Calculated properties

PbCaF4 (space group I41/amd)
functional: r2SCAN meta-GGA
hole mass (harmonic mean over directions): 2.946 m_e

MgTe (space group R3m), +1% biaxial strain in the (0001) plane
functional: r2SCAN0
remark: doubtful: the k-mesh, or the interpolation on it, may be too coarse
calculated smallest direct gap: 4.128 eV
lab value: unstrained MgTe (F-43m): band gap = 3.5 eV (quoted in the Experimental column of Table 1)

BaCaMg (space group I4mm, no. 107)
functional: DFT (PBEsol)
remark: without LO-TO splitting
highest zone-center phonon frequency: 181 cm-1

Sc2CSe (space group P63/mmc)
functional: r2SCAN meta-GGA
volume: 16 Å³/atom

Cs2SnBr4I2 (space group I4/mmm, no. 139)
functional: DFT (PBEsol)
shear modulus (Hill average): 5.59 GPa
Young's modulus (Hill average): 14.33 GPa
elastic constant C11: 18.58 GPa
elastic constant C12: 5.50 GPa
elastic constant C13: 9.01 GPa
elastic constant C33: 14.54 GPa

TiFeNiAl (space group F-43m, no. 216), +4.5% biaxial strain in the (001) plane, other dimensions held
functional: LAK
remark: doubtful
density of states within about 0.2 eV of the Fermi level: 0.565 states/eV per atom
mean Fermi velocity: 3.049 10⁵ m/s
spin polarisation near the Fermi level: 4.72 %
largest spin moment on one atom: 1.763 μB

Li2Ga2Se3S (space group C2, no. 5)
functional: WC
formation energy: -0.9 eV/atom

Ni3In (space group P6_3/mmc, no. 194), +3% biaxial strain in the (11-20) plane
functional: vdW-DF
density of states within about 0.2 eV of the Fermi level: 1.470 states/eV per atom
largest spin moment on one atom: 0.001 μB

MnZnS2 (space group P-4m2, no. 115), on the lattice of MnZnSe2
functional: PBEsol+DMFT
largest lasting moment of a d shell in the paramagnet: 4.731 μB
largest instantaneous moment of a d shell: 4.759 μB

Fe3Rh4Ge (space group P4/mmm, no. 123), at 8 GPa
functional: r2SCAN meta-GGA
density of states within about 0.2 eV of the Fermi level: 0.611 states/eV per atom
spin polarisation near the Fermi level: -62.79 %
largest spin moment on one atom: 3.418 μB

In2GeTe (space group I-42d, no. 122), +0.8% biaxial strain in the (001) plane
functional: HSE06 hybrid DFT
calculated smallest direct gap: 0.395 eV

Cu2GaAlSe3S (space group P1)
functional: RS-DDH
calculated band gap: 1.9 eV